NbC (columbium carbide) (#194); r²SCAN; mean atomic volume: 11.2 A^3/atom [expt.: NbC (Fm-3m): volume 11.16 Å³/atom (diffraction)]
InTiO3I (R-3); r²SCAN; crystal density: 3.95 g cm⁻³; decomposition energy ΔE_d (compound minus competing phases): 46 meV atom⁻¹; cohesive energy: 5.08 eV per atom
BeCsNbO₄ (#4); r²SCAN; net magnetic moment μ: 0.00 μB/atom
H₄Lu₄N (#164), wavelength: 633, thickness: 10; PBE; minimum plasma frequency over polarization directions: 0.86 eV; power reflection coefficient at 633 nm: 31 %; plasmonic quality factor −ε_1/ε_2 at 633 nm: 0.00; CIELAB lightness: 59; CIE a*: 9; b* value: -5
Sr2GaSiC6 (P-6m2); r²SCAN; crystal density: 3.79 g cm⁻³; cohesive energy: 5.93 eV per atom; density of states at the Fermi level: 0.23 per eV per atom
CeKO₆RbTe (#146); r2SCAN+rVV10; crystal density: 4.68 g cm⁻³; decomposition energy ΔE_d (compound minus competing phases): 122 meV atom⁻¹; cohesive energy: 4.74 eV per atom
F₆KLiSi (#163); r2SCAN+rVV10; mean atomic volume: 13.2 A^3/atom
SrTa2O6 (P4/mmm); r²SCAN; m_e*: 0.45 m_e
alpha-hafnium nitride iodide; r2SCAN+rVV10; m_e*: 0.45 m_e
MgPd5As (P4/mmm); r²SCAN; heat of formation: -0.53 eV per atom
LuSiZn (#187); r²SCAN; ρ(300 K) for 8 nm × 8 nm wire from r2SCAN: 30.4 uOhm cm
KWO2N (Pbcm); r2SCAN+rVV10; crystal density: 5.31 g cm⁻³; decomposition energy ΔE_d (compound minus competing phases): 52 meV atom⁻¹; cohesive energy: 5.74 eV per atom
NiPSr (#194); r²SCAN; heat of formation: -0.95 eV per atom
H₂Pd₃Pt₄Rh₃ (#115); r²SCAN; mean atomic volume: 12.8 A^3/atom
CuAlTe₂ (copper aluminium ditelluride) (#122), gap: HSE06, wavelength: 800, thickness: 500; r2SCAN with independent particles and HSE06's gap, at 800 nm; refractive index n at 800 nm (below the direct band gap): 2.98; Δn at 800 nm (for hν < direct E_g): 0.007
orthorhombic CsPbCl3 (Pnma); HSE06; calculated band gap: 3.13 eV
AuK₂ (#139); r2SCAN+rVV10; heat of formation: -0.16 eV per atom
BiCsH₂Mg₂ (#164); r2SCAN+rVV10; net magnetic moment μ: 0.00 μB/atom
MoRu₂Sc (#225); phonons alone in r2SCAN, at 300 K; electron mean free path at room temperature: 2.4 nm
BaNb₂Te₄ (#25); r2SCAN+rVV10; calculated Kane energy at the minimum direct band gap: 0.17 eV
Nb2CoB2 (P4/mbm); r²SCAN; heat of formation: -0.66 eV per atom
Cl₂FK (#187); HSE06; static k value: 17.6
PdP₂ (palladium diphosphide) (#15); HSE06; calculated smallest direct gap: 1.39 eV
Zr3Si2 (P4/mbm); a learned potential, at 300 K with vibrations, on a structure that the potential relaxed and DFT didn't; V(300 K) from an ML potential including phonons: 18.55 A^3/atom